When BaB6 (Pm-3m) is measured, the formation enthalpy is -79.6 kcal/mol (298 K).
Task: estimate the DFT-LDA result for barium hexaboride in #221.
Answer: ΔHf -0.45 eV/atom

Experimentally, ZrNiSn (F-43m) has a shear modulus of 85 GPa (half-Heusler, isotropic polycrystal, printed as c44, RUS), a Young's modulus of 241.1 GPa (half-Heusler, polycrystal, nanoindentation) and a Poisson's ratio of 0.249 (half-Heusler, polycrystal, hot-pressed).
Task: estimate the r²SCAN+D4 result for half-Heusler zirconium nickel tin in #216.
Answer: aggregate shear modulus 82.3 GPa, polycrystalline Young's modulus E 205 GPa, effective isotropic Poisson ratio 0.245, c11 262 GPa, c12 70.4 GPa and c13 70.4 GPa

In experiments on GdPd3 (Pm-3m), the saturation moment per atom is 1.75 μB (cubic AuCu3 type, 1.8 K, isothermal magnetisation).
Q: What does vdW-DF-cx give for GdPd3 in Pm-3m (remark: in its own antiferromagnetic order)?
A: The magnetization M is 0.00 μ_B/atom.

Q: What does BLYP give for KZn₄(BO₃)₃ in #13?
A: The unit-cell edge length a is 7.102 Å, the length of lattice vector b is 5.087 Å, the lattice parameter c is 12.969 Å and the unit cell parameter beta is 94.70 °.

As measured, CaF2 (Fm-3m) has a bulk modulus of 83 GPa (fluorite).
Q: What does PBE+D3 give for CaF2 in Fm-3m?
A: The B0 is 82 GPa.

Q: What does r2SCAN meta-GGA give for seligmannite PbCuAsS₃ (on the r2SCAN+rVV10 structure)?
A: The ε_inf is 8.80.

In the lab, TlInP2Se6 (P-1) shows a volume of 26.06 Å³/atom (175 K, diffraction).
Task: estimate the DFT (PBEsol) result for TlInP₂Se₆ in #2.
Answer: volume 26.2 Å³/atom

In experiments on AgBiP2S6 (P-1), the band gap is 1.7 eV (powder, 295 K, diffuse reflectance).
Task: estimate the BEEF-vdW result for AgBiP₂S₆ in #2 (remark: it relaxed far from the starting structure).
Answer: calculated minimum direct band gap 1.49 eV

Q: What does BLYP give for orthorhombic palladium diselenide (remark: it relaxed far from the starting structure)?
A: The ΔHf is -0.30 eV/atom.

Q: What does DFT-LDA give for clathrate-I Ba₄Au₃Ge₂₀?
A: The ΔHf is -0.38 eV/atom.

In experiments on MgNb2O6 (Pbcn), the optical gap is 4.2 eV (single crystal, 15 K, optical absorption edge).
Task: estimate the HSE06 hybrid DFT result for MgNb2O6 in Pbcn.
Answer: calculated E_gap 5.30 eV

Q: What does r²SCAN+D3 give for potassium metasilicate in #14?
A: The unit-cell edge length a is 6.232 Å, the length of lattice vector b is 12.652 Å, the lattice parameter c is 15.654 Å and the unit cell parameter beta is 107.46 °.

Q: What does r²SCANh give for Mg₄Nb₂O₉ in #165 (remark: of the electrons alone, at long wavelengths)?
A: The real part of the refractive index is 1.91 and the Δn is 0.0199.

Measurements on GeS2 (P21/c) find a formation enthalpy of -125 kJ/mol (at 298 K, by fluorine bomb calorimetry).
Task: estimate the vdW-DF-cx result for layered monoclinic germanium disulfide.
Answer: ΔHf -0.34 eV/atom

Q: What does revPBE+D3 give for cubic Laves phase CePt₂?
A: The magnetization M is 0.24 μ_B/atom.

In experiments on Nd2Zr2O7 (Fd-3m), the formation enthalpy is -967.24 kcal/mol (298 K).
Task: estimate the vdW-DF-cx result for Nd2Zr2O7 in Fd-3m.
Answer: ΔHf -3.58 eV/atom

Q: What does MS2 give for RbCoF3 in Pm-3m (remark: in its own antiferromagnetic order)?
A: The magnetization M is 0.00 μ_B/atom.

Experiment gives TaC (Fm-3m) a C44 of 153 GPa (B1, single crystal, ultrasonics).
Q: What does revTPSS give for rock-salt TaC in Fm-3m?
A: The c33 is 783 GPa, the c44 is 180 GPa and the c66 is 180 GPa.

Task: estimate the r²SCAN0 result for aluminum tungstate in #60.
Answer: unit-cell edge length a 12.557 Å, length of lattice vector b 9.026 Å and lattice parameter c 9.111 Å

Q: What does LC-ωPBE give for B1 barium telluride (on the r2SCAN+rVV10 structure)?
A: The calculated minimum direct band gap is 7.20 eV.

Task: estimate the r²SCANh result for rock-salt EuS in Fm-3m.
Answer: μ_spin(Eu) 6.86 μ_B

Experimentally, SrFe2As2 (I4/mmm) has a volume of 19.04 Å³/atom (diffraction).
Q: What does r²SCAN+D4 give for Sr-122 in #139?
A: The volume is 19.7 Å³/atom.

Task: estimate the B3LYP result for Cd₁₂Ge₁₇B₈O₅₈ in #81 (on the r2SCAN structure).
Answer: calculated minimum direct band gap 4.27 eV

Experimentally, Bi2S3 (Pnma) has a volume of 25.35 Å³/atom (diffraction).
Task: estimate the SCAN result for bismuthinite (Bi2S3) in Pnma.
Answer: volume 25.7 Å³/atom

Measurements on AgGaS2 (I-42d) find an electronic permittivity of 5.7 (optical reflectivity).
Task: estimate the revPBE result for chalcopyrite silver gallium sulfide in #122.
Answer: ε_inf 7.03

In experiments on Cd3As2 (I41/acd), a = 12.67, c = 25.48 Å (α, body-centered tetragonal, single crystal, X-ray Weissenberg photographs).
Task: estimate the BEEF-vdW result for Cd3As2 in I41/acd.
Answer: unit-cell edge length a 12.994 Å and lattice parameter c 26.197 Å

Q: What does PBE0 give for bismuth copper oxyselenide in #129?
A: The c33 is 109 GPa, the c44 is 31.1 GPa and the c66 is 49.1 GPa.

Task: estimate the r2SCAN meta-GGA result for Ba2ZnSi2O7 in C2/c (on the r2SCAN+rVV10 structure).
Answer: ε_inf 3.01

Q: What does DFT-LDA give for Ni₃Sn₄ in #12?
A: The B0 is 125 GPa.

Q: What does MS2 give for jamesonite (Pb₄FeSb₆S₁₄)?
A: The unit-cell edge length a is 3.888 Å, the length of lattice vector b is 19.301 Å, the lattice parameter c is 15.667 Å and the unit cell parameter beta is 90.58 °.

Experimentally, Si3N4 (Fd-3m) has a longitudinal speed of sound of 12.55 km/s (cubic spinel (gamma), ceramic, Brillouin scattering) and a transverse speed of sound of 7.84 km/s (cubic spinel (gamma), ceramic, Brillouin scattering). Experimentally, Si3N4 (phase not stated) has a Debye temperature of 1150 K.
Task: estimate the DFT (PBE) result for cubic silicon nitride.
Answer: longitudinal sound velocity 12.6 km s⁻¹, transverse acoustic velocity 7.92 km s⁻¹ and TD 1262 K

In experiments on CsF (Fm-3m), the band gap is 9.9 eV.
Task: estimate the DFT-LDA result for rock-salt cesium fluoride in #225.
Answer: calculated E_gap 5.40 eV